Computed values

When NW (P-6m2) is measured, the volume is 10.23 Å³/atom (diffraction). At the PBEsol level, rock-salt NW shows a volume of 9.9 Å³ per atom. According to CHGNet 0.3.0 (machine-learned potential), Cl4CuIn (space group Cmmm) (at 6 GPa) has a volume of 20.9 Å³ per atom. In experiments on BaBr2 (Pnma) at ambient pressure, the volume is 33.90 Å³/atom (diffraction). According to PBEsol, cotunnite-type BaBr2 (at 4 GPa) has a volume of 29.4 Å³ per atom. According to PBE, Co2NiSi6 (space group I4/mmm) (+2.4% biaxial strain in the (001) plane) has a volume of 13.2 Å³ per atom.